DFT results

When 3R-copper indium oxide (under 3 GPa) is calculated with DFT (PBEsol), the volume is 13.4 Å³/atom. In the lab, CuInO2 (R-3m) at ambient pressure shows a volume of 13.60 Å³/atom (diffraction). When TiAl (space group P-3m1) (2 + 2 superlattice) is calculated with r2SCAN meta-GGA, the volume is 16.7 Å³/atom. We ran CHGNet 0.3.0 (machine-learned potential) on elpasolite K2NaInF6 and found that its volume is 16.6 Å³/atom. We ran PET-OMAD-S (machine-learned potential) on half-Heusler yttrium platinum antimonide (under 1.5 GPa) and found that its volume is 22.9 Å³/atom. In the lab, YPtSb (F-43m) at ambient pressure shows a volume of 23.05 Å³/atom (diffraction).